Computed values

compound; space group; case; measured; theory; remark; result
Sc3SeS3; I4132; -; -; DFT (r2SCAN); -; "shear modulus of elasticity 44 GPa; modulus of elasticity in tension 110 GPa"
ScCu4Sn; F-43m; -; -; DFT (PBEsol); -; average volume per atom 14 Å³/atom
KRuO4; I41/a; -; -; DFT (r2SCAN); -; formation energy from the elements -1.2 eV atom⁻¹
Li2AuSn (331); F-43m; -; -; DFT (r2SCAN); -; E_surf 0.7 J/m^2
MnFe4SiB2; I4/mcm; -; -; DFT (r2SCAN); -; "shear modulus of elasticity 128 GPa; modulus of elasticity in tension 317 GPa"
Na2Zn2Si2O7; Ama2; -; -; r²SCAN+rVV10; -; formation energy from the elements -2.4 eV atom⁻¹
AgNiF3; Cmcm; -; -; hybrid DFT (HSE06); -; calculated minimum direct band gap 3.97 eV
K2Nb5O9; P4/mmm; -; -; DFT (r2SCAN); -; "density ρ 5.52 g cm⁻³; ΔE vs. competing phases 12 meV atom⁻¹; energy of cohesion 6.28 eV atom⁻¹; DOS at the Fermi level 0.23 per eV per atom"
calcite-type GaBO3; -; -; -; hybrid DFT (HSE06); -; calculated minimum direct band gap 6.26 eV
LaMg3Ag2; P6/mmm; -; -; RPBE; -; H adsorption energy (RPBE) -0.51 eV
Ba5Sc6O14; Cmc2_1; site: Ba2; -; PBEsol ΔSCF, scaled to measurement; -; predicted lowest Ce³⁺ 4f → 5d excitation energy 3.33 eV
AgMgInTe3; C2221; -; -; r²SCAN+rVV10; -; average volume per atom 33 Å³/atom
SrSc2O (11-23); R-3m; -; -; DFT (r2SCAN); -; E_surf 0.4 J/m^2
AgAl7W12O48; P1; -; -; hybrid DFT (HSE06); -; calculated minimum direct band gap 2.22 eV
Ru3Rh2; P2_1/m; -; -; DFT (r2SCAN); -; "density ρ 12.42 g cm⁻³; ΔE vs. competing phases 62 meV atom⁻¹; energy of cohesion 5.90 eV atom⁻¹; DOS at the Fermi level 1.01 per eV per atom"
Cu2SiTe3; Cc; -; -; DFT (r2SCAN); -; average volume per atom 26 Å³/atom
Ho4Zr3O12; P-1; -; -; G₀W₀@r²SCAN; 4f levels left out; calculated Eg^QP (G₀W₀) 6.44 eV
B1 MgS; -; -; volume 17.61 Å³/atom (diffraction); DFT (r2SCAN); -; average volume per atom 18 Å³/atom
Fe3Pt4Ag; P4/mmm; -; -; DFT (r2SCAN); -; magnetization M 1.4 μ_B/atom
Mg4HgS5; Cmc2_1; -; -; G₀W₀@r²SCAN; -; calculated Eg^QP (G₀W₀) 4.00 eV
ZrTa2C2; R-3m; -; -; DFT (r2SCAN); -; bulk elastic modulus 251 GPa
Pb3CdSe4; R-3m; -; -; r²SCAN+rVV10; -; calculated band gap 0.7 eV
Ba17MgCr12S36; P1; -; -; DFT (r2SCAN); -; average volume per atom 24 Å³/atom
La2Ir2Si (31-1); C2/c; -; -; DFT (r2SCAN); -; E_surf 1.1 J/m^2
Ca2Rh3Sb; R-3m; -; -; DFT (r2SCAN); -; "surface energy γ of the lowest-energy face in its most stable termination 0.68 J/m^2; work function of the most stable termination of the lowest-energy surface 2.87 eV"
Cu7Ge3; C2/m; -; -; DFT (r2SCAN); -; average energy of a set of vacancies 0.13 eV
NbPt2Zn; I4/mmm; -; -; DFT (r2SCAN); -; formation energy from the elements -0.6 eV atom⁻¹
inverse perovskite LiSrH3; -; -; -; DFT (r2SCAN); -; "shear modulus of elasticity 49 GPa; modulus of elasticity in tension 108 GPa"
L10 MnGa; P4/mmm; -; -; DFT (r2SCAN); -; average volume per atom 14 Å³/atom
pyrope garnet Mg3Al2Si3O12; -; -; shear modulus 92 GPa (295 K, Voigt-Reuss-Hill average of measured elastic constants); DFT (r2SCAN); -; "shear modulus of elasticity 94 GPa; modulus of elasticity in tension 239 GPa"
chalcopyrite CuAlTe2; -; -; -; the study of doping limits (r²SCAN, against HSE06's band edges); -; "n-type doping limit below the CBM 1.30 eV; p-type Fermi level limit above Ev -0.30 eV"
Sr2CaPd3O6; Fmmm; -; -; DFT (r2SCAN); -; formation energy from the elements -1.8 eV atom⁻¹